Calculated properties

HfC in Immm by PET-OMat-S (machine-learned potential) => volume 12.5 Å3/atom
(100)-oriented tetragonal rutile tin(IV) oxide surface, 4.8 Å film by HSE06@PBE => calculated Eg 3.21 eV; vs experiment: bulk SnO2 (rutile, P42/mnm): band gap = 3.7 eV (0 K)
ordered Mg0.5Cd0.5O in P4/mmm by r2SCAN (remark: doubtful) => formation energy referenced to the Fm-3m phases of MgO and CdO 166.9 meV/atom
Sb2Te2Se, 2D slab by GLLB-SC => calculated Eg 1.54 eV
Ta2TiVC4 in C2/m, (010) surface, 4.6 Å film by PBEsol => average nearest-neighbour interatomic distance 2.087 angstrom, distance between the top and bottom atomic planes of the slab 3.166 angstrom, closest atom–atom distance 1.991 angstrom
fergusonite yttrium orthotantalate in C2/c by MACE-MPA-0 (machine-learned potential) => volume 12.7 Å3/atom; vs experiment: YTaO4 (P2/c): volume = 12.21 Å³/atom (diffraction)
VNiSi in F-43m, (110) surface, 9.6 Å film by PBEsol => surface energy γ 2.18 J/m²
NbWTe4 in P-6m2 by rev-vdW-DF2 (remark: doubtful) => DOS within ~0.4 eV of EF 0.469 states/eV per atom